Simulation summary

With DFT-PBE, we obtain for the niobium tantalum carbide NbTaC (P3m1, trigonal) a density of 11.25 g/cm³, a mean distance to the nearest neighbour of 2.196 Å, a lattice constant a of 3.129 Å, a lattice constant c of 4.975 Å and a mean distance from the Nb site to its 3 nearest neighbours of 2.202 Å.

With DFT-PBEsol, we obtain for Ge2SiN4 (Cc, monoclinic) (remark: doubtful) a hole mass (harmonic mean over directions) of 1.299 m_e.

With DFT-PBE, we obtain for rock salt InN (same cell size and shape as HfN) a Poisson's ratio (Hill average) of 0.289, a longitudinal speed of sound in a polycrystal of 6.910 km/s, a transverse speed of sound in a polycrystal of 3.767 km/s and an elastic Debye temperature of 551.7 K. In experiments on unstrained InN (P63mc), the Debye temperature is 674 K (300 K).

With DFT-PBEsol, we obtain for the indium sulfide InS (Pm-3m, cubic) a volume of 19.7 Å³ per atom. When InS (Pnnm) is measured, the volume is 23.29 Å³/atom (diffraction).

Calculations on ordered InP0.25As0.75 (R3m, rhombohedral) (under 1 GPa) with LAK yield a calculated smallest direct gap of 0.882 eV.

With PBE+D3(BJ), we obtain for Bi2S3 (Pnma) a volume of 24.2 Å³ per atom. As measured, Bi2S3 (Pnma) has a volume of 25.36 Å³/atom (diffraction).

With HSE03, we obtain for wurtzite MgTe (P63mc, hexagonal) (under biaxial strain of +2% in the (11-20) plane, other dimensions fixed) a calculated band gap of 2.84 eV. Measurements on unstrained MgTe (β, wurtzite, P63mc) find a band gap of 3.49 eV (direct).

Calculations on ordered MgS0.5Se0.5 (P4/mmm, tetragonal) (-1.5% uniaxial strain parallel to [110]) with DFT (LDA) yield an electron effective mass of 0.31 electron masses.